Computed values

ordered ZnSn0.5Ge0.5N2 in I-4 by HSE06 → theoretical band gap Eg 2.07 eV
Hf2RuN3 in Immm, constrained to the Hf2NbN3 lattice by r2SCAN → theoretical band gap Eg 0.00 eV
SrBi2HfO6 in R3, at a pressure of 9 GPa by r2SCAN → theoretical band gap Eg 3.41 eV
CuMg3Zn2 in Amm2, constrained to the AgMg3Zn2 lattice by HSE06 → theoretical band gap Eg 0.00 eV
Sr4SbTe2Cl in I4/mmm by HSE06 → theoretical band gap Eg 1.76 eV
Li4Mg2ZnCdAs4 in I-42m by DD-RSH-CAM → theoretical band gap Eg 1.86 eV
Cs2NaRhF6 in Fm-3m, (001) biaxial strain, ε = +1.5% by MN15-L → theoretical band gap Eg 2.74 eV
CaLaPS in R3m by HSE06 → theoretical band gap Eg 1.48 eV
Zn4SSe2Te in R3m by mTASK → theoretical band gap Eg 0.00 eV
Sr2PtSe in P4/mmm, constrained to the Ba2PtSe lattice by DD-RSH-CAM → theoretical band gap Eg 1.97 eV
Heusler NbCo2Al, (001) biaxial strain, ε = -0.8% by HSE06 → theoretical band gap Eg 0.00 eV
ZnZrF6 in R-3, +0.8% uniaxial strain along [0001] by ωB97X → theoretical band gap Eg 13.59 eV
MgZnGeSe2S2 in C2 by PBEsol → theoretical band gap Eg 1.68 eV
ordered Cs0.5Rb0.5LiMgO2 in Cm by PBE0 → theoretical band gap Eg 5.55 eV
cubic BaZrO3 by WC → theoretical band gap Eg 3.06 eV; vs expt.: band gap 4.76 eV (cubic perovskite, UV-visible transmittance)
Li2O in Fm-3m by MS-PBEl → theoretical band gap Eg 5.50 eV; vs expt.: band gap 8.0 eV (single crystal)
ordered Mg0.8Zn0.2S in R3m by r²SCAN+D4 → theoretical band gap Eg 3.29 eV
AgBrCl in P2_1/m, uniaxially strained by +2% along [010], zero transverse strain by vdW-DF-C09 → theoretical band gap Eg 0.00 eV
RaZrO3 in Pm-3m by DD-r²SCANH → theoretical band gap Eg 5.55 eV
InGa2AlSb4 in R3m by HSE06 → theoretical band gap Eg 0.55 eV
Cd6SeTe5 in P-4m2, constrained to the Hg6SeTe5 lattice by WC → theoretical band gap Eg 0.57 eV
ordered In0.75Al0.25Sb0.5As0.5 in C2, at a pressure of 0.5 GPa by vdW-DF-cx (remark: doubtful: the gap is so narrow that the bands may be crossed or inverted) → theoretical band gap Eg 0.12 eV
Ba2Cu2HfSe5 in C2/m by r2SCAN → theoretical band gap Eg 0.28 eV
ZrSnPtS6 in P3m1, +0.75% shear, axes [1-100] and [0001] by optPBE-vdW → theoretical band gap Eg 0.70 eV
L12 NbZn3 in Pm-3m by N12 → theoretical band gap Eg 0.00 eV
CaSiO3 in Cmcm by LMBJ → theoretical band gap Eg 5.35 eV
KAgSnCl6 in P312 by HSE06 → theoretical band gap Eg 3.36 eV
Rh2NiCu4 in I4/mmm, constrained to the Rh2NiZn4 lattice by HSE06 → theoretical band gap Eg 0.00 eV
MgRh3B in Amm2 by HSE06 → theoretical band gap Eg 0.00 eV
NbZr2TiN2 in Amm2, constrained to the HfZr2TiN2 lattice by HSE06 → theoretical band gap Eg 0.00 eV
BaPbF6 in R-3m, on the lattice of BaMoF6 by TASK → theoretical band gap Eg 4.80 eV
Fe3Pb in P6_3/mmc by PBEsol → theoretical band gap Eg 0.00 eV